Calculated properties

crystal	symmetry	lab value	theory	result
Na2SbNbO6	Fm-3m	-	SevenNet-0 (machine-learned potential)	Poisson's ratio from the Hill-averaged bulk and shear moduli 0.260; longitudinal sound velocity vl (polycrystalline) 7.956 km/s; speed of sound (shear waves, polycrystal) 4.532 km/s; ΘD (elastic) 643.2 K
Cu	-	Poisson's ratio = 0.343 (rolled), longitudinal speed of sound = 5.01 km/s (approximate), transverse speed of sound = 2.304 km/s (fcc, resonant ultrasound spectroscopy), Debye temperature = 315 K (3-layer polytype, calorimetric, fitted where Cm = half of 3R)	DFT-r2SCAN	Poisson's ratio from the Hill-averaged bulk and shear moduli 0.341; longitudinal sound velocity vl (polycrystalline) 5.104 km/s; speed of sound (shear waves, polycrystal) 2.505 km/s; ΘD (elastic) 371.7 K
body-centered cubic Sr	-	Sr (α (A1), Fm-3m): Poisson's ratio = 0.28 (298 K)	DFT-PBE	Poisson's ratio from the Hill-averaged bulk and shear moduli 0.283
CsCl-type ThAs	-	-	DFT-PBEsol	Poisson's ratio from the Hill-averaged bulk and shear moduli 0.308; longitudinal sound velocity vl (polycrystalline) 3.930 km/s; speed of sound (shear waves, polycrystal) 2.070 km/s; ΘD (elastic) 240.9 K